Simulation summary

CoFeAs [P4/nmm, No. 129] / r2SCAN meta-GGA / density: 8.347 g/cm³ / mean distance to the nearest neighbour: 2.336 Å / lattice constant a: 3.592 Å / lattice constant c: 5.848 Å / mean distance from the Fe site to its 9 nearest neighbours: 2.614 Å
LaZnSi2 [P21/m], +1.5% uniaxial strain along [100], other dimensions held / AM05 / theoretical band gap: 0.00 eV
Ti$_{6}$W$_{5}$Al [Immm, No. 71], -3% uniaxial strain along [100] / DFT (PBEsol) / volume: 15.5 Å³/atom
MgCdHg$_{2}$Se$_{4}$ [P-1, No. 2], +1.2% biaxial strain in the (010) plane / r2SCAN meta-GGA / hole mass (harmonic mean over directions): 0.818 m_e / energy relative to the unstrained cell: 0.742 meV/atom / mean in-plane stress, positive in tension: 0.430 GPa
C$_{2}$H$_{6}$N$_{10}$O$_{2}$ [P-1, No. 2], at 1.5 GPa / HSE06+D3 (remark: doubtful: two programs disagree under rVV10) / hole mass (harmonic mean over directions): 3.835 m_e
HSbS$_{2}$ [C2/m, No. 12] / r²SCAN+D3(BJ) / lattice constant a: 14.55 Å / lattice constant b: 3.891 Å / lattice constant c: 5.928 Å / density: 3.720 g/cm³ / mean distance to the nearest neighbour: 1.887 Å / β of the conventional cell: 95.96 °
FeCl$_{2}$F$_{6}$ [R-3, No. 148], at 1.5 GPa / PBEsol+DMFT / largest lasting moment of a d shell in the paramagnet: 2.947 μB / largest instantaneous moment of a d shell: 3.156 μB
Ti$_{4}$RuAu [P4/mmm, No. 123] / r2SCAN meta-GGA / formation energy: -0.48 eV/atom
1T-vanadium(IV) telluride [P-3m1, No. 164], +1% uniaxial strain along [0001], other dimensions held / DFT-LDA (remark: doubtful) / magnetocrystalline anisotropy (positive for an easy axis): -0.127 meV/atom
Y$_{2}$C$_{3}$N$_{6}$ [R-3c, No. 167], +3.6% biaxial strain in the (0001) plane, other dimensions held / HSE06 hybrid DFT / theoretical band gap: 5.14 eV
RbKOsO$_{2}$F$_{4}$ [Cm, No. 8], at 12 GPa / HSEsol / theoretical band gap: 3.09 eV
SrCoNi$_{3}$O$_{8}$ [R-3m, No. 166] / PBEsol+DMFT / theoretical band gap: 0.00 eV
CaPdSn$_{6}$ [P4/mmm, No. 123] / revTPSS / reflectance at 589 nm: 69.70 % / refractive index at 589 nm: 2.809 / extinction coefficient at 589 nm: 4.752 / refractive index at 193 nm: 0.499 / extinction coefficient at 193 nm: 1.997
Pt$_{4}$ZrSTe$_{9}$ [Cm, No. 8] / HSE06 hybrid DFT / density of states within about 0.4 eV of the Fermi level: 0.167 states/eV per atom
Hf$_{3}$NbC$_{2}$Si$_{2}$ [P3m1, No. 156], +4.5% uniaxial strain along [1-100], other dimensions held / TM / density of states within about 0.2 eV of the Fermi level: 0.448 states/eV per atom
carbon dioxide-III [Cmce, No. 64], +2.25% biaxial strain in the (010) plane / PET-MAD-S 1.6+D3(BJ) (machine-learned potential) / volume: 14.5 Å³/atom [experiment: unstrained CO2 (Pa-3): volume = 14.82 Å³/atom (150 K, diffraction)]
Sr$_{4}$NbSb$_{3}$O$_{14}$ [Cm, No. 8], +1% biaxial strain in the (001) plane / DFT (PBEsol) / lattice constant a: 27.73 Å / lattice constant b: 3.995 Å / lattice constant c: 5.646 Å / density: 5.484 g/cm³ / mean distance to the nearest neighbour: 2.052 Å / shortest distance from O to its first shell of neighbours: 1.894 Å
FeC$_{4}$O$_{4}$ [Ibam, No. 72], +2% uniaxial strain along [100] / r²SCAN+rVV10 / theoretical smallest direct gap: 2.394 eV
Fe$_{4}$MnPdPt$_{4}$Ni$_{2}$ [P4mm, No. 99] / PET-OMat-S (machine-learned potential) / bulk modulus: 176 GPa
IrAl$_{2}$ [Fm-3m, No. 225], +2% uniaxial strain along [111] / r2SCAN meta-GGA / density of states within about 0.2 eV of the Fermi level: 0.399 states/eV per atom / mean Fermi velocity: 8.871 10⁵ m/s / energy relative to the unstrained cell: 2.817 meV/atom / uniaxial stress, positive in tension: 2.759 GPa
B8 beryllium telluride, at 10 GPa / DFT (PBEsol) / density of states within about 0.2 eV of the Fermi level: 0.160 states/eV per atom / mean Fermi velocity: 6.606 10⁵ m/s
C$_{8}$H$_{4}$N$_{2}$S$_{2}$ [P2$_{1}$/c, No. 14] / HSE06+D3 / theoretical smallest direct gap: 3.889 eV / hole mass (harmonic mean over directions): 2.925 m_e
FePd$_{2}$PtNi$_{4}$ [Pmmm, No. 47], on the lattice of FeCo2PtNi4 / r2SCAN meta-GGA / bulk modulus: 317 GPa
TaNi$_{4}$Al$_{3}$ [P4/mmm, No. 123] / r2SCAN meta-GGA / density: 8.385 g/cm³ / mean distance to the nearest neighbour: 2.490 Å / lattice constant a: 2.829 Å / lattice constant c: 12.29 Å / mean distance from the Ni site to its 14 nearest neighbours: 2.690 Å
Pt$_{5}$Ni$_{4}$Au [P4/mmm, No. 123] / PET-OMat-S (machine-learned potential) / bulk modulus: 204 GPa
HgInAsS [R3m, No. 160] / HSE06 hybrid DFT / electron effective mass: 0.04 m_e
In$_{2}$Si$_{2}$P$_{3}$Br$_{3}$, freestanding sheet / N12-SX (remark: doubtful) / electron affinity: 3.62 eV
Sc$_{8}$AsPBi$_{6}$ [Immm, No. 71], +0.5% biaxial strain in the (100) plane / SevenNet-l3i5 (machine-learned potential) / volume: 25.7 Å³/atom
MgZrHg [P4/nmm] / PET-MAD-S 1.6 (machine-learned potential) (remark: doubtful: it relaxed to a cell whose proportions differ from the given one's by over 8%) / shear modulus (Hill average): 23.24 GPa / Young's modulus (Hill average): 62.60 GPa / elastic constant C11: 92.68 GPa / elastic constant C12: 51.32 GPa / elastic constant C13: 65.08 GPa / elastic constant C33: 69.18 GPa
MoReS4 [Pmmn] / rVV10 / lowest optical phonon at the zone centre (negative if imaginary): 26.71 cm⁻¹
PtAuBi$_{2}$ [P-3m1, No. 164] / r2SCAN meta-GGA / density of states within about 0.2 eV of the Fermi level: 0.425 states/eV per atom / mean Fermi velocity: 6.771 10⁵ m/s
orpiment (arsenious sulfide), -3.6% uniaxial strain along [001], other dimensions held / MACE-MPA-0+D3(BJ) (machine-learned potential) (remark: doubtful: it relaxed to a cell whose proportions differ from the given one's by over 8%) / energy relative to the unstrained cell: 10.09 meV/atom / uniaxial stress, positive in tension: -4.122 GPa